Q: What does HSE06 give for Zn4InGaO7 (space group P63/mmc) (+2% [1-100] uniaxial strain)?
A: The calculated smallest direct gap is 2.744 eV.

Task: estimate the LDA result for Na2CaGeCl6 (space group R3) (P = 0.5 GPa).
Answer: calculated smallest direct gap 3.943 eV

Q: What does vdW-DF give for NaCaLaCl6 (space group P3)?
A: The calculated smallest direct gap is 3.536 eV.

Task: estimate the HSE06 result for Mg2ZnO3 (space group I4/mmm) (-0.8% [001] uniaxial strain).
Answer: calculated smallest direct gap 5.228 eV

Q: What does HSE06 give for CsRbSrS2O8 (space group R3m) (on the lattice of CsRbSrSe2O8)?
A: The calculated smallest direct gap is 7.153 eV.

Task: estimate the PBEsol result for Ge3Se2Te (space group P21/m) (remark: doubtful: the gap is so narrow that the bands may be crossed or inverted).
Answer: calculated smallest direct gap 0.065 eV

Q: What does HSE06 give for AgCuAl2Se4 (space group I-4)?
A: The calculated smallest direct gap is 2.225 eV.

Task: estimate the revPBE0 result for HgS (space group R3m).
Answer: calculated smallest direct gap 1.130 eV
In the lab, HgS (red HgS, P3121) shows a band gap of 2.1 eV.

Task: estimate the M06 result for LiNbO3-type MgSiO3 (P = 1.5 GPa).
Answer: calculated smallest direct gap 8.646 eV
When MgSiO3 (enstatite, Pbca) at ambient pressure is measured, the band gap is 8.8 eV (300 K, normal-incidence specular reflectance).

Task: estimate the r2SCAN+D3(BJ)-ATM result for Fr2LuAgBr6 (space group Fm-3m) (-1.5% [110] uniaxial strain).
Answer: calculated smallest direct gap 4.083 eV

Task: estimate the LC-ωPBE result for BaMg2As2 (space group Fddd) (with the lattice vectors of BaMg2P2).
Answer: calculated smallest direct gap 5.489 eV

Q: What does HSE06 give for galena (PbS) (space group Fm-3m) (+1% uniaxial strain along [110], other dimensions held)?
A: The calculated smallest direct gap is 0.896 eV, the energy relative to the unstrained cell is 0.796 meV/atom and the uniaxial stress, positive in tension is 0.959 GPa.
Experimentally, unstrained PbS (rocksalt, Fm-3m) has a smallest direct gap of 0.41 eV (300 K, direct).

Task: estimate the M06-2X result for Cs2Sn2Cl5I (space group Amm2) ((001) plane strained biaxially by +2%, remaining dimensions unchanged).
Answer: calculated smallest direct gap 4.408 eV

Q: What does DD-RSH-CAM give for BaMg2Sb2 (space group P-3m1)?
A: The calculated smallest direct gap is 1.989 eV.

Q: What does WC give for β-HfMo2O8 (space group C2/c)?
A: The calculated smallest direct gap is 2.958 eV.

Task: estimate the r2SCAN result for GaAlN2 (space group P3m1) ((10-10) plane strained biaxially by -1.2%).
Answer: calculated smallest direct gap 3.471 eV

Q: What does vdW-DF2 give for GaAl5P6 (space group C222)?
A: The calculated smallest direct gap is 1.940 eV.

Task: estimate the optB88-vdW result for La4Se3SCl4 (space group Pm).
Answer: calculated smallest direct gap 1.460 eV

Task: estimate the HISS result for wurtzite BP (space group P63mc) (-1.2% uniaxial strain along [0001]).
Answer: calculated smallest direct gap 3.988 eV
In the lab, BP (F-43m) shows a smallest direct gap of 4.25 eV (film, photo- and electroreflectance).

Task: estimate the r2SCANh result for CsNbO3 (space group R3m).
Answer: calculated smallest direct gap 4.565 eV

Q: What does HSE06 give for TiSi2-type RuAl2 ((100) plane strained biaxially by +0.5%)?
A: The calculated smallest direct gap is 1.721 eV, the energy relative to the unstrained cell is 0.894 meV/atom and the mean in-plane stress, positive in tension is 2.082 GPa.

Task: estimate the TASK result for CuAlS2 (space group C2).
Answer: calculated smallest direct gap 2.882 eV
In experiments on CuAlS2 (chalcopyrite, I-42d), the band gap is 3.5 eV.

Task: estimate the r2SCAN0+SOC result for Ba2GaVO6 (space group Fm-3m).
Answer: calculated smallest direct gap 3.875 eV

Q: What does HISS give for α-TeO2 (space group P41212) (-3% biaxial strain in the (110) plane, other dimensions held)?
A: The calculated smallest direct gap is 4.763 eV.
Measurements on unstrained TeO2 (alpha-TeO2 (paratellurite), P41212) find a smallest direct gap of 3.79 eV (powder, diffuse reflectance spectroscopy).